According to HSE, In6GaP2Sb5 (R3m) (at 6 GPa) has a calculated electronic band gap of 0.00 eV.
At the HSEsol level, MnOF (P41212) (remark: not the ground state) shows a calculated electronic band gap of 2.07 eV.
According to HSE, cubic PdSe₂ (Pa3̄) (+5.4% shear strain between [110] and [001]) has a calculated electronic band gap of 0.00 eV. Measurements on unstrained PdSe2 (layered pentagonal, Pbca) find a band gap of 0.49 eV (300 K, photoconductor spectral response).
According to GGA-PBEsol, tetragonal TaNbMn₂Ni₄ (P4/mmm) (-0.5% uniaxial strain along [001]) has a calculated electronic band gap of 0.00 eV.
According to DFT-LDA, cubic ScPb₂TaO₆ (Fm3̄m) (at 6 GPa) has a calculated electronic band gap of 2.51 eV.
At the GGA-PBEsol level, orthorhombic TiNi₃ (Pmmn) (at 15 GPa) shows a calculated electronic band gap of 0.00 eV.
According to WC, hexagonal Sc₃O (P6₃22) (+1.5% biaxial strain in the (0001) plane) has a calculated electronic band gap of 0.00 eV.
According to MN12-SX, trigonal ZrPt₄S₇Se₃ (P3m1) (+1.6% biaxial strain in the (0001) plane) has a calculated electronic band gap of 0.37 eV.
At the GGA-PBEsol level, tetragonal PbSn₂ZnTe₄ (P4mm) shows a calculated electronic band gap of 0.00 eV.
According to r2SCAN+rVV10, orthorhombic Cu₂PtNiAl₄ (Fmm2) has a calculated electronic band gap of 0.00 eV.
At the r2SCAN+D3(BJ) level, orthorhombic Ba₃Sr₃Zn₂CdIn₃ (Imm2) shows a calculated electronic band gap of 0.00 eV.
According to rMS-RPBEl, Mg3Au4Ga (P4/mmm) has a calculated electronic band gap of 0.00 eV.